Computed values

## hexagonal-diamond germanium, -0.5% [11-20] uniaxial strain
revPBE results
remark: without LO-TO splitting
highest Γ-point phonon frequency: 276 1/cm
observed: unstrained Ge (4-layer polytype, P63/mmc): highest zone-centre phonon = 299 cm⁻¹ (powder, Raman)

## Cd2S5Zn3 (space group R3m), (11-20)-plane biaxial strain: -1%
mBJ results
hole eff. mass (directional harmonic avg.): 0.724 mₑ

## LiZnAuSn (space group F-43m)
r2SCAN+SOC results
volume per atom: 17.3 A^3/atom

## 6H-zinc monosulfide (space group P63mc), initial space group P63mc, form 2
DFT-LDA results
remark: doubtful: it includes the strain energy of another functional's geometry
formation energy: -0.89 eV/atom
observed: ZnS (F-43m): formation enthalpy = -206.1 kJ/mol

## Ag2InGaO4 (space group P2/m)
DFT (PBEsol) results
formation energy: -1.19 eV/atom

## CaSnO3 (space group R3m), at 16 GPa
DFT (PBEsol) results
calculated smallest valence-to-conduction band gap at the same k-point: 3.748 eV

## C2GeSn (space group Cm), (001)-plane biaxial strain: +1%
r2SCAN meta-GGA results
electron effective mass: 0.18 mₑ

## VSe2 (space group P-3m1)
r2SCAN meta-GGA results
remark: not the ground state; doubtful
net magnetization: 0.34 Bohr magnetons per atom

## N4NbTa2Zr (space group P2/m)
DFT-LDA results
mean density of states in a window of roughly ±0.2 eV centred on EF: 0.389 states/eV per atom

## HfMoNb2S4Se4, two-dimensional structure
SCAN results
calculated smallest valence-to-conduction band gap at the same k-point: 0.271 eV

## O8Ti3V (space group C222), -3% [100] uniaxial strain
PET-OMat-S (machine-learned potential) results
volume per atom: 11.6 A^3/atom

## B4Fe3Ni (space group Cm), -0.5% [100] uniaxial strain
DFT (PBE) results
volume per atom: 7.9 A^3/atom

## F2NiO3W (space group Cmcm)
r2SCAN meta-GGA results
largest atomic spin magnetic moment: 1.760 Bohr magnetons

## Ca2GaSb (space group Amm2)
LAK results
mean density of states in a window of roughly ±0.2 eV centred on EF: 0.522 states/eV per atom
average vF: 3.610 10⁵ m/s

## zirconium(IV) telluride (space group P-3m1), lattice fixed to that of PtTe2
PBE+D3(BJ) results
calculated energy gap: 0.00 eV

## tetradymite-type Sb2SeTe2 (space group R-3m), +2.25% biaxial strain in the (0001) plane, other dimensions held
MACE-MPA-0+D3(BJ) (machine-learned potential) results
total energy per atom referenced to zero strain: 8.132 meV per atom
average in-plane normal stress (+ tensile, − compressive): 1.846 GPa

## MgO2Zn (space group Pmc21)
DFT (PBEsol) results
remark: doubtful: it includes the strain energy of another functional's geometry
formation energy: -2.11 eV/atom

## AlGaN3Y (space group Cm)
DFT (PBE) results
volume per atom: 13.1 A^3/atom

## AlInNa2O12Si4 (space group C2), (001)-plane biaxial strain: +1.2%
PBE0@PBE results
calculated smallest valence-to-conduction band gap at the same k-point: 6.788 eV

## HfGeSi4N8 (space group Pm), -1.2% biaxial strain in the (001) plane
SevenNet-l3i5 (machine-learned potential) results
total energy per atom referenced to zero strain: 3.360 meV per atom
average in-plane normal stress (+ tensile, − compressive): -3.758 GPa

## BaCaO6Zr2 (space group P4/mmm), lattice fixed to that of BaSrZr2O6
r2SCAN meta-GGA results
electron effective mass: 0.53 mₑ

## willemite-II trisilicon tetranitride, at p = 12 GPa
GFN1-xTB (tight binding) results
remark: without LO-TO splitting
highest Γ-point phonon frequency: 818 1/cm
observed: Si3N4 (P63/m) at ambient pressure: highest zone-centre phonon = 1047 cm⁻¹ (Raman)

## NbO5Ta (space group I4mm)
DFT (PBEsol) results
volume per atom: 18.8 A^3/atom

## CoGdNi4 (space group Cmmm), +1.5% [100] uniaxial strain
DFT (PBEsol) results
unit cell dimension a: 4.956 Å
lattice constant b: 8.228 Å
c-axis length: 3.896 Å
D_calc: 9.427 g/cm^3
average nearest-neighbour interatomic distance: 2.444 Å
shortest center-to-vertex distance in the Gd coordination polyhedron: 2.783 Å

## 2H-aluminum monophosphide, lattice fixed to that of GaP
HSE06 hybrid DFT results
calculated energy gap: 2.78 eV
observed: unstrained AlP (F-43m): band gap = 2.45 eV (300 K)

## GeSi4C4Sn (space group Imm2)
DFT-LDA results
formation energy: 0.08 eV/atom

## PrAlO2S (space group P4/mmm)
DFT (PBE) results
net magnetization: 0.40 Bohr magnetons per atom

## Co5Pd (space group R32), -3% uniaxial strain along [1-100], other dimensions held
DFT (PBEsol) results
net magnetization: 1.42 Bohr magnetons per atom

## galena (lead monosulfide) (space group Fm-3m), +4.5% [110] uniaxial strain
DFT (PBE) results
total energy per atom referenced to zero strain: 10.13 meV per atom
uniaxial stress σ (positive in tension): 2.703 GPa

## BiIn2Ni6Sb (space group Pmm2), (100)-plane biaxial strain: +1%
r2SCAN meta-GGA results
calculated energy gap: 0.00 eV

## CuO (space group Cmce), +1.2% biaxial strain in the (001) plane
r2SCAN+rVV10 results
calculated energy gap: 0.00 eV

## CMn2SW2 (space group Pmn21)
DFT (PBE) results
remark: doubtful
D_calc: 12.40 g/cm^3
average nearest-neighbour interatomic distance: 2.126 Å
unit cell dimension a: 2.897 Å
lattice constant b: 6.687 Å
c-axis length: 7.212 Å
average Mn-site bond length (2 nearest neighbors): 2.095 Å